Bi2Sb2S3Se3 (Cm), neutral Sb-on-S antisite (site 2 of 3), 30-atom cell, from the pure elements by SevenNet-0+D3(BJ) (machine-learned potential) -> formation energy 0.88 eV
brookite (TiO<sub>2</sub>), (0 1 0) surface plane, 4.6 Å film by Buckingham (force field) -> surface energy 2.11 J/m² [experiment: TiO2 (brookite, Pbca): mean surface energy = 1 J/m² (calorimetry)]
LiBC<sub>5</sub> (Amm2, #38) by RPBE (remark: doubtful: it includes the strain energy of another functional's geometry) -> formation energy -0.27 eV per atom
RbF (Fm-3m), (001) surface, 16.4 Å film by DFT (PBEsol) -> ionization potential 5.43 eV
TiTaC (Imma, #74), (1 1 0) surface plane, 4.3 Å film by DFT (r2SCAN) -> work function 4.15 eV
sulvanite Cu3NbSe4 (P-43m) by DFT (PBEsol) -> calculated band gap 1.33 eV [experiment: band gap = 2.13 eV (optical)]
Si5Ge3 (P-43m), As substituting for Si (next to 4 Si), 1 in 40 by DFT (PBE) -> lattice constant a 5.566 Å, mean distance from the doped site to its 4 nearest neighbours 2.456 Å, change in volume per atom 0.023 %
Mo<sub>4</sub>GaSe<sub>8</sub> (F-43m, #216), (0 0 1) surface plane, 15.2 Å film by DFT-LDA (remark: doubtful: it includes the strain energy of another functional's geometry) -> surface energy 0.57 J/m²
InGaPSb (R3m) by PBE+D3 -> volume 27.8 Å³ per atom
In<sub>3</sub>PAsSb (Cm, #8), (0 1 0) surface plane, 4.4 Å film by PW91 -> ionization potential 5.06 eV
orthorhombic IrSi, (1 0 0) surface plane, 11.1 Å film by PET-OMAD-S (machine-learned potential) -> surface energy 2.77 J/m²
In<sub>5</sub>GaTe<sub>2</sub>Se<sub>4</sub> (P3m1, #156) by PBE+D3 -> calculated gap between filled and empty levels 0.135 eV